Computed values

compound; symmetry; system; functional; remark; result; experiment
SrScAg2; P4/mmm, no. 123; -; GGA-PBEsol; -; "lowest ω_opt(Γ) (< 0 if imaginary) 77.25 cm-1; phonon contribution to the basal-plane electrical resistivity at 300 K 21.49 uOhm cm; 300 K lattice-scattering resistivity along c 29.48 uOhm cm; λ_e-ph 0.414; electronic mean free path ℓ at 300 K 5.255 nm"; -
BeC2 (beryllium dicarbide); P42/mnm, no. 136; -; LDA; -; calculated band gap 1.29 eV; -
Ti2VAu; P4/mmm; -; LDA (VWN); doubtful: the average over energy may be far from the value at the Fermi level itself, and can even change the other way; density of electronic states g(E) within roughly 0.2 eV on either side of the Fermi level 1.091 states/eV per atom; -
MgZnO2; P4/mmm, no. 123; under 5 GPa pressure; HSE; -; calculated minimum vertical band gap 4.802 eV; MgZnO2 (alloy, P63mc): band gap 4.5 eV (film)
CaCu4P2; R-3m, no. 166; -; r2SCAN+SOC; -; cell volume per atom 14.7 Å³/atom; -
Cu4PtAl5; P4/mmm, no. 123; at the lattice parameters of Ir4PtAl5; HSEsol; -; calculated band gap 0.00 eV; -
2H-CuAlO2; P63/mmc; +2% biaxial strain in the (11-20) plane, other dimensions held; HSE; -; calculated band gap 3.23 eV; -
Sr3Lu2Ag2O5Se2; I4/mmm; -; HSE; -; calculated minimum vertical band gap 2.187 eV; -
Zr2GeAsTe2; P-4m2, no. 115; -; LDA; -; lowest ω_opt(Γ) (< 0 if imaginary) 98.90 cm-1; -
B20 RuGe; P213; +1% uniaxial strain along [111]; PET-OMat-S (machine-learned potential); -; lowest ω_opt(Γ) (< 0 if imaginary) 105.2 cm-1; -
Ta8AlGaGe2; P422; +1.2% biaxial strain in the (001) plane; HISS+SOC; doubtful; E(ε) − E(0) 6.639 meV per atom; -
HgZnSe2; Cm, no. 8; under 4 GPa pressure; Stillinger-Weber (force field); without LO-TO splitting; top zone-centre optical mode 338 cm-1; -
SrNbNO2; Ima2, no. 46; -; HSE; -; calculated minimum vertical band gap 1.371 eV; SrNbNO2 (alloy, I4/mcm): band gap 1.9 eV (optical absorption edge)
In2ZrCl6; P-3m1; -; rVV10; -; calculated minimum vertical band gap 2.944 eV; -
Sc2ZnAl3; R-3m, no. 166; -; GGA-PBEsol; doubtful; basal-plane Drude plasma energy ħω_p 4.151 eV; -
Zr2C (dizirconium carbide); P-3m1, no. 164; -; r2SCAN+SOC; -; cell volume per atom 17.5 Å³/atom; -